Calculations on B2 AlIr (-1.5% uniaxial deformation along [001]) with DFT (PBEsol) yield a softest optical mode frequency at q = 0 (negative if unstable) of 295.9 1/cm.

Calculations on In3GaP2Sb2 (C2) with PET-OMat-S (machine-learned potential) yield a cell volume per atom of 29 Å³/atom.

Calculations on NbRb2SeCl5 (I4mm) with PET-MAD-S 1.6 (machine-learned potential) yield a B0 of 15 GPa.

Calculations on Ga2BP3 (Imm2) with DFT-LDA yield a cell volume per atom of 17 Å³/atom.

Calculations on Al2In2PSbAs2 (Pm) with DFT (PBEsol) (remark: doubtful) yield a mean clamped-ion dielectric constant of 13.18 and a mean long-wavelength refractive index of 3.630.

With HSE06 hybrid DFT, we obtain for the Rh-Al compound Rh3Al (P4/mbm) (remark: doubtful: it includes the strain energy of another functional's geometry) a formation energy of -0.6 eV atom⁻¹.

With PET-MAD-S 1.6 (machine-learned potential), we obtain for SnGe5 (tin germanide) (Imm2) (+4.5% (010) biaxial strain, out-of-plane dimension fixed) a softest optical mode frequency at q = 0 (negative if unstable) of 72.70 1/cm.

Calculations on V3ZrS5Te3 (P3m1) with r2SCAN meta-GGA yield a net spin moment of 0.3 Bohr magnetons per atom.

Calculations on MgZn2Te3 (magnesium zinc telluride) (Cmc21) with r2SCAN meta-GGA yield a softest optical mode frequency at q = 0 (negative if unstable) of 42.01 1/cm.

Calculations on Ba3SrNb2O9 (P-3m1) (+1% uniaxial strain along [11-20]) with GLLB-SC yield a calculated VBM–CBM gap of 5.5 eV.

Calculations on Al7P2As3Sb2 (R3m) (-3% equibiaxial strain in (10-10)) with PET-MAD-S 1.6 (machine-learned potential) (remark: without LO-TO splitting) yield a highest-frequency Γ mode without LO–TO splitting of 462 1/cm.

Calculations on Al2ZnO4 spinel (Fd-3m) (under uniaxial strain of -2.25% in the [110] direction, other dimensions fixed) with PET-OMAD-S (machine-learned potential) yield an E_strained − E_unstrained of 5.540 meV per atom and a longitudinal stress in uniaxial tension (+) or compression (−) of -8.367 GPa.

Calculations on Fe4Y4B3C (I4mm) with HSE06 hybrid DFT yield a calculated VBM–CBM gap of 0.0 eV.

Calculations on Si4CGe3 (P-4m2) with rev-vdW-DF2 yield a near-Fermi-level density of states (DOS, window half-width ≈ 0.2 eV) of 0.052 states/eV per atom.

With DFT (PBEsol), we obtain for Zn3AsCl3 (Pm) a cell volume per atom of 25 Å³/atom.

Calculations on SrAl2PtPb (I4mm) with MACE-MPA-0 (machine-learned potential) yield a cell volume per atom of 24 Å³/atom.

Calculations on 2H-TaS2 (P63/mmc) (-1.5% uniaxial deformation along [1-100]) with rev-vdW-DF2 (remark: without LO-TO splitting) yield a highest-frequency Γ mode without LO–TO splitting of 396 1/cm. Experimentally, unstrained TaS2 (2H, P63/mmc) has a highest zone-centre phonon of 400 cm⁻¹ (Raman spectroscopy).

Calculations on SrHg3Ga (I4mm) (+1.5% uniaxial strain along [100]) with HSE06 hybrid DFT yield a calculated VBM–CBM gap of 0.0 eV.

With r2SCAN meta-GGA, we obtain for Ta2NbWO6 (tantalum niobium tungsten oxide) (R3) a softest optical mode frequency at q = 0 (negative if unstable) of -69.00 1/cm.

With HSE06 hybrid DFT, we obtain for Mn2Ge (manganese germanide) (P63/mmc) (remark: doubtful; without LO-TO splitting) a highest-frequency Γ mode without LO–TO splitting of 222 1/cm.

With PET-MAD-S 1.6+D3(BJ) (machine-learned potential), we obtain for InAl3Te4 (indium aluminum telluride) (P63mc) (remark: without LO-TO splitting) a highest-frequency Γ mode without LO–TO splitting of 439 1/cm.

With PBEsol+DMFT, we obtain for CrRu2Ga (Fm-3m) (on the lattice of CrMn2Ga) a largest long-lived d-shell local moment in the paramagnetic state of 1.804 Bohr magnetons, a largest instantaneous d-shell moment m_inst of 2.583 Bohr magnetons and a quasiparticle mass enhancement of 2.505.

Calculations on A15 Nb3Ge (-1.5% uniaxial deformation along [001]) with HSE06 hybrid DFT yield a calculated VBM–CBM gap of 0.0 eV. Experiment gives unstrained Nb3Ge (Pm-3n) a band gap of 0 eV (a metal, no gap).

With GAM, we obtain for NaAlS2 (P-4m2) a static k value of 7.

With r2SCAN meta-GGA, we obtain for Zn2SnSiSbAs3 (P1) a cell volume per atom of 25 Å³/atom.

Calculations on BiCuO4 (Cmmm) (+0.5% biaxial strain in the (001) plane) with HISS (remark: doubtful: it relaxed to a cell whose proportions differ from the given one's by over 8%) yield a softest optical mode frequency at q = 0 (negative if unstable) of -469.5 1/cm.

Calculations on ZnCu2GeTe4 (I-42m) with BEEF-vdW yield a softest optical mode frequency at q = 0 (negative if unstable) of 47.92 1/cm.

Calculations on chalcopyrite CdSnAs2 (I-42d) (+1.6% biaxial strain in the (110) plane, other dimensions held) with r2SCAN meta-GGA (remark: without LO-TO splitting) yield a highest-frequency Γ mode without LO–TO splitting of 216 1/cm.

With SOGGA, we obtain for the Mg-Ga compound Mg7Ga (Fm-3m) a cell volume per atom of 21 Å³/atom.

Calculations on the Ru-Au compound RuAu (P4/nmm) with AM05 yield a calculated VBM–CBM gap of 0.0 eV.

Calculations on V3TaSi2C2 (P3m1) (constrained to the TaV3Ga2C2 lattice) with HSE06 hybrid DFT yield a calculated VBM–CBM gap of 0.0 eV.

With r2SCAN meta-GGA, we obtain for the Hf-V-Mo compound Hf2VMo2 (R-3m) (+2.4% uniaxial deformation along [11-20]) a calculated VBM–CBM gap of 0.0 eV.